First-principles data

compound & space group & case & measured & method & volume [Å³/atom] \\
\hline
trigonal Mo$_{2}$W$_{2}$TiC$_{5}$ & P3m1, No. 156 & - & - & OFR2 & 10.4 \\
rhombohedral WZnCdMgO$_{6}$ & R3, No. 146 & - & - & DFT (r2SCAN) & 11.2 \\
triclinic Al$_{7}$P$_{4}$SbAs$_{2}$ & P1, No. 1 & - & - & BEEF-vdW & 22.8 \\
tetragonal Ni$_{2}$Mg$_{2}$Ca & I4/mmm, No. 139 & - & - & vdW-DF2 & 19.9 \\
AuZn2Ga & P4/mmm & - & - & PET-MAD-S 1.6 (machine-learned potential) & 16.0 \\
trigonal Pt$_{4}$S$_{3}$Se$_{3}$Te$_{2}$ & P3m1, No. 156 & - & - & r²SCAN+rVV10 & 22.1 \\
Ta3Au2 & I4/mmm & - & - & HSE12 & 17.5 \\
orthorhombic Hf$_{4}$SrBa$_{3}$O$_{12}$ & Amm2, No. 38 & biaxially strained by +2.4% in the (001) plane & - & PET-MAD-S 1.6 (machine-learned potential) & 14.9 \\
AlLuY₂O & #123 & at 15 GPa & - & DFT (PBEsol) & 17.6 \\
cubic GaCu$_{2}$Ti & Fm$\bar{3}$m, No. 225 & - & - & r²SCAN+SOC & 13.2 \\
MgHgSe2 & I-42d & -1% uniaxial strain along [001] & - & PET-OMat-S (machine-learned potential) & 28.7 \\
tetragonal Zn$_{2}$HgCdSe$_{4}$ & I$\bar{4}$, No. 82 & - & - & r²SCAN+D3(BJ) & 25.3 \\
Ni4In5Sn3 & P-43m & - & - & OFR2 & 19.2 \\
shcherbinaite (vanadium pentoxide) & - & - & volume 12.91 Å³/atom (diffraction) & optPBE-vdW & 13.2 \\
tetragonal Pb$_{3}$S$_{2}$Se & I4/mmm, No. 139 & at 4 gigapascals & - & SCAN+rVV10 & 25.5 \\
YPd & Cmcm & - & - & rMS-RPBEl & 22.6 \\